Calculated properties

Ba2SeS in P4/mmm (+2.4% (001) biaxial strain) was studied in PBEsol, where its strain energy per atom equals 11.31 meV atom⁻¹ and its average in-plane stress (tensile positive) equals 2.230 GPa.
Within PBE+D3(BJ), PtSTe in P-6m2 is found to have a formation energy from the elements of 0.0 eV/atom.
Within PBEsol, WSiC2 in P3m1 (+1.5% biaxial strain in (0001), no Poisson relaxation) is found to have a near-Fermi-level density of states (DOS, window half-width ≈ 0.4 eV) of 0.343 states/eV per atom, a strain energy per atom of 8.288 meV atom⁻¹ and an average in-plane stress (tensile positive) of 7.485 GPa.
Within LDA, CdSn3Te4 in P-43m (remark: doubtful: it includes the strain energy of another functional's geometry) is found to have a formation energy from the elements of 0.0 eV/atom.
Within rev-vdW-DF2, anatase HfO2 is found to have a wavenumber of the lowest-lying optical phonon at the Brillouin zone centre (negative if imaginary) of 115.4 cm-1.
Within MACE-MPA-0 (machine-learned potential), Ta2Al3C4 in P63/mmc (+2% (11-20) biaxial strain) is found to have a strain energy per atom of 10.94 meV atom⁻¹ and an average in-plane stress (tensile positive) of 7.553 GPa.
Within WC, Fe4MnNi2 in R-3m is found to have a near-Fermi-level density of states (DOS, window half-width ≈ 0.2 eV) of 1.631 states/eV per atom, a spin polarization near the Fermi level of -18.09 % and a maximum atom-resolved spin moment of 2.488 μB.
Within LDA, MoPb2 in P6222 is found to have an arithmetic mean of the Voigt and Reuss shear moduli of 48.54 GPa, an E_Hill of 127.4 GPa, a C11 of 159.2 GPa, a C12 of 70.90 GPa, a C13 of 86.47 GPa and a C33 of 233.5 GPa.
InGa3Se2S2 in P3m1 (+2% uniaxial strain along [11-20]) was studied in PBE+D3(BJ), where its average strain perpendicular to the loading direction equals -0.483 %.
Ga2Al2AsP3 in Fmm2 (-1% strain applied along the [010] axis) was studied in GW (G₀W₀@PBE), where its computed lowest direct bandgap equals 2.106 eV.
TiMoN2 in Pmm2 was studied in SevenNet-0 (machine-learned potential), where its wavenumber of the lowest-lying optical phonon at the Brillouin zone centre (negative if imaginary) equals 127.9 cm-1.
Within TPSS, Ga5AlN6 in Cm is found to have a computed lowest direct bandgap of 2.005 eV.
Mo2S3Se in P-6m2 was studied in SevenNet-0 (machine-learned potential) (remark: doubtful: it includes the strain energy of another functional's geometry), where its formation energy from the elements equals -0.8 eV/atom.
HfNiGe2 in Pmc21 was studied in PBE (remark: without LO-TO splitting), where its highest-frequency Γ mode without LO–TO splitting equals 239 cm-1.
Within PBEsol, Ti3CN2 in C2/m (-1% (001) biaxial strain) is found to have a mean atomic volume of 9 Å3/atom.
Cs4BiTaCl12 in R-3m (-0.5% biaxial strain in the (0001) plane) was studied in PET-MAD-S 1.6+D3(BJ) (machine-learned potential), where its strain energy per atom equals 0.110 meV atom⁻¹ and its average in-plane stress (tensile positive) equals -0.117 GPa.
Within PBE, AgGaTe2 in P-4m2 (at 1 GPa) is found to have a mean atomic volume of 31 Å3/atom. Experimentally, AgGaTe2 (I-42d) at ambient pressure has a volume of 29.51 Å³/atom (diffraction).
Within PBE, Ba3TaTi2O9 in P4/mmm (-1% uniaxial strain along [110]) is found to have a lattice constant a of 4.051 angstrom, a c-axis lattice parameter of 12.34 angstrom, a crystallographic density Dx of 6.830 g/cm3, a mean nearest-neighbour (NN) spacing of 2.168 angstrom, a smallest first-neighbour distance of barium of 2.791 angstrom and a maximum distance from Ba to its first-shell neighbors of 2.993 angstrom.
HgGaO2 in Cmmm was studied in PBE, where its directionally averaged hole effective mass (harmonic mean) equals 0.533 m0.
Within PBE, Nb4FeC3 in P63/mmc is found to have a lattice constant a of 3.151 angstrom and a c-axis lattice parameter of 23.51 angstrom.
Sr2ZrHfO6 in Amm2 (initial space group Amm2) was studied in PBEsol, where its formation energy from the elements equals -3.4 eV/atom.
SnTiMoTe6 in Cm was studied in PET-OMat-S (machine-learned potential), where its formation energy from the elements equals -0.3 eV/atom.
La5AlO9 in P3m1 was studied in PBE, where its crystallographic density Dx equals 6.188 g/cm3, its mean nearest-neighbour (NN) spacing equals 2.318 angstrom, its lattice constant a equals 3.864 angstrom, its c-axis lattice parameter equals 17.96 angstrom and its average Al-site bond length (4 nearest neighbors) equals 2.130 angstrom.
Within HSEsol, BaB2ZrO6 in R-3 (+1% (0001) biaxial strain) is found to have a computed lowest direct bandgap of 5.902 eV.